{"compound": "cubic GaAu2Mg", "space_group": "Fm-3m", "method": "DFT (LDA)", "mean atomic volume [Å3/atom]": 16, "experimental value": "GaAu2Mg (P63/mmc): volume = 17.91 Å³/atom (297 K, diffraction)"}
{"compound": "cubic Li7Rh", "space_group": "Fm-3m", "system": "+2.25% [001]/[110] shear strain", "method": "PBEsol+DMFT", "long-time d-shell moment in the paramagnet (maximum over sites) [μB]": 0.036, "largest instantaneous d-shell magnetic moment [μB]": 0.988, "ratio of the quasiparticle effective mass to the band mass": 1.043}
{"compound": "tetragonal ZnCd2Mg3Te6", "space_group": "P-4m2", "system": "under uniaxial strain of +1% in the [001] direction", "method": "DFT-PBEsol", "mean atomic volume [Å3/atom]": 33}
{"compound": "tetragonal InK2H5", "space_group": "P4/mmm", "method": "PET-OMAD-S (machine-learned potential)", "mean atomic volume [Å3/atom]": 17}
{"compound": "Mg3ZnO4", "space_group": "Pmmm", "system": "+1% biaxial strain in the (100) plane", "method": "DFT-PBEsol", "lowest zone-centre optic mode frequency (negative when imaginary) [cm^-1]": 145.6, "orientationally averaged electronic relative permittivity εr,∞": 3.656, "static refractive index n(0) averaged over directions": 1.912}
{"compound": "Sc2ZrO", "space_group": "P63/mmc", "method": "MACE-MPA-0 (machine-learned potential)", "E_form [eV atom⁻¹]": -1.5}
{"compound": "Bi2RuAlO6", "space_group": "R-3", "system": "+1.5% biaxial strain in the (0001) plane", "method": "DFT-PBEsol", "net spin moment [Bohr magnetons per atom]": 0.1}
{"compound": "C7H9NO2S", "space_group": "P1", "method": "r²SCAN+D3(BJ)", "longest C bond length in the first coordination shell [Å]": 1.496}
{"compound": "tetragonal TaCaNO2", "space_group": "P4/mmm", "method": "DFT-PBEsol", "calculated bandgap energy [eV]": 0.4, "experimental value": "TaCaNO2 (Pnma): optical gap = 2.4 eV (powder, diffuse reflectance onset)"}
{"compound": "rhombohedral Al6Zn2HfY3", "space_group": "R3m", "system": "at the lattice parameters of HfSc3Zn2Al6", "method": "DFT-PBEsol", "density of states N(E) averaged over approximately EF ± 0.4 eV [states/eV per atom]": 0.586}
{"compound": "cubic TaMnSr2O6", "space_group": "Fm-3m", "method": "WC", "calculated bandgap energy [eV]": 0.0}
{"compound": "monoclinic InTa2Se2S2", "space_group": "Cc", "system": "ordering with Cc symmetry, 71% of pairs unlike", "method": "N12", "remark": "doubtful: it includes the strain energy of another functional's geometry", "total energy with respect to the Imm2-ordered phase [meV per atom]": 1.019}
{"compound": "Pt7Co", "space_group": "I4/mmm", "method": "rMS-RPBEl", "remark": "not the ground state; doubtful: it includes the strain energy of another functional's geometry", "E_form [eV atom⁻¹]": -0.1}
{"compound": "triclinic In3ZnAsSe4", "space_group": "P1", "system": "ordering with P1 symmetry, 44% of pairs unlike", "method": "PET-OMAD-S (machine-learned potential)", "mean atomic volume [Å3/atom]": 27}
{"compound": "monoclinic ordered Mg0.25Cd0.25Zn0.5Te0.25Se0.75", "space_group": "Pm", "method": "DFT (r2SCAN)", "mean atomic volume [Å3/atom]": 27}
{"compound": "Nb2CoCu", "space_group": "I4/mmm", "system": "+3% uniaxial strain along [110], other dimensions held", "method": "hybrid DFT (HSE06)", "calculated bandgap energy [eV]": 0.0}